Computed values

PET-OMat-S (machine-learned potential) gives C2 Hf1 Si1 in P6_3mc, No. 186 (remark: without LO-TO splitting) an ω_max(Γ) of 790 cm-1.
DFT (r2SCAN) predicts that Br12 Cd1 Cs4 Pb3 in Im-3m, No. 229 (+2.4% biaxial strain in the (001) plane, other dimensions held) has a CBM effective mass of 0.31 m_e.
DFT-PBE predicts that NaCuHg in P-6m2 has a C44 of 13.36 GPa, a polycrystalline Poisson's ratio ν (Hill average) of 0.309, a longitudinal sound speed in the polycrystalline material of 2.438 km s⁻¹, a polycrystalline shear wave velocity of 1.281 km s⁻¹ and an elastic-constant Debye temperature T_D of 153.2 K.
DFT-PBEsol gives Zn2SSe in R3m (+0.8% uniaxial strain along [0001]) a volume per atom of 21 Å³/atom.
RPBE gives HfZr3N4 in P4/mmm (+1.2% biaxial strain in the (001) plane) (remark: doubtful: it includes the strain energy of another functional's geometry) a ΔE vs. the undeformed cell of -0.940 meV per atom.
PBE+U gives Ca1 Nb2 Ni2 O7 in I4/mmm, No. 139 a total magnetic moment per atom of 0.2 Bohr magnetons per atom.
DFT-PBE predicts that Ga1 O3 Sc1 in Cm, No. 8 has a mean radius of the first coordination shell around the scandium site of 2.061 angstrom.
DFT-PBEsol gives F3 Li1 Mg1 in Pm-3m, No. 221 an enthalpy of formation of -3.1 eV per atom.
SevenNet-l3i5+D3(BJ) (machine-learned potential) gives Br6 Ge1 Pb1 in P312, No. 149 (on the lattice of PbSnBr6) (remark: without LO-TO splitting) an ω_max(Γ) of 216 cm-1.
PBE+D3(BJ) predicts that I4 Pb1 Zn1 in R-3m, No. 166 has a lowest Γ-point phonon frequency excluding acoustic modes (imaginary reported as negative) of 15.87 cm-1.
MS2 gives a 2D sheet of Bi1 Ge1 S4 Sb1 (remark: doubtful) an electron affinity of 6.0 eV.
rSCAN predicts that Ag1 N1 O3 in R3m, No. 160 has a CBM effective mass of 0.90 m_e.
PBE+D3(BJ) gives Cd1 S2 Sn1 in R3m, No. 160 (-0.75% uniaxial strain along [1-100]) an a-axis length of 4.044 angstrom, a c-axis length of 22.60 angstrom, a ρ_calc of 4.571 g cm⁻³, an average distance from each atom to its closest neighbor of 2.542 angstrom, a shortest Cd nearest-neighbour distance of 2.450 angstrom and a distance from cadmium to the furthest atom in its first coordination sphere of 2.451 angstrom.
As measured, Ba1 O6 Sr1 Ti2 (alloy, Pm-3m) has a smallest direct gap of 3.96 eV (film, optical transmittance). DFT-PBEsol predicts that Ba1 O6 Sr1 Ti2 in Fm-3m, No. 225 (+1% uniaxial strain along [110]) has a calculated min. direct gap of 1.745 eV.
In experiments on SiO2 (P42/mnm), the optical gap is 8.75 eV (single crystal, 290 K, optical absorption threshold). DFT-PBE gives alpha-quartz SiO2 a calculated min. direct gap of 5.968 eV.
PBE+U gives Ba3 Ca1 Cr4 O12 in P1, No. 1 a total magnetic moment per atom of 0.4 Bohr magnetons per atom.